First-principles data

| crystal | symmetry | case | theory | result | experimental value |
|---|---|---|---|---|---|
| ordered NbAs₀.₇₅P₀.₂₅ | No. 8 | - | r2SCAN | lattice constant a 12.17 Å; lattice constant b 3.436 Å; lattice constant c 6.846 Å | - |
| SnZnCdGeO₆ | No. 146 | - | PBEsol | lattice constant a 5.260 Å; lattice constant c 14.33 Å; density 6.748 g/cm³; mean distance to the nearest neighbour 1.976 Å; mean distance from Sn to its 6 nearest neighbours 2.081 Å; mean distance from Ge to its 6 nearest neighbours 1.930 Å | - |
| FeCl2 | R-3m | - | rev-vdW-DF2 | lattice constant a 3.471 Å; lattice constant c 17.54 Å; density 3.451 g/cm³; mean distance to the nearest neighbour 2.449 Å; mean spacing of the layers 5.847 Å | a = 3.58, c = 17.55 Å (CdCl2 type, X-ray powder diffraction), density 3.16 g/cm³ (hexagonal, 298 K) |
| alpha-PbF2 | Pnma | - | PBEsol | lattice constant a 6.394 Å; lattice constant b 3.857 Å; lattice constant c 7.651 Å; density 8.631 g/cm³; mean distance to the nearest neighbour 2.415 Å; shortest distance between two atoms 2.402 Å | a = 6.44, b = 3.899, c = 7.651 Å (diffraction, on the paper's own axes), density 8240 kg/m³ (orthorhombic, 298 K) |
| ScAgSn | P-62m | - | r2SCAN | lattice constant a 7.152 Å; lattice constant c 4.328 Å | a = 7.082, c = 4.339 Å (293 K, diffraction) |
| BAlP₂ | No. 160 | - | PBEsol | lattice constant a 3.507 Å; lattice constant c 17.87 Å | - |
| VGaSr₂O₆ | No. 225 | fluorine incorporated on the oxygen sublattice, on 1 of 24 sublattice sites | PBE | lattice constant a 7.791 Å; mean distance from the doped site to its 2 nearest neighbours 2.086 Å; change in volume per atom 0.749 % | - |
| manganese diboride | No. 191 | - | PBEsol | lattice constant a 2.991 Å; lattice constant c 2.897 Å | a = 3.007, c = 3.037 Å (AlB2 type) |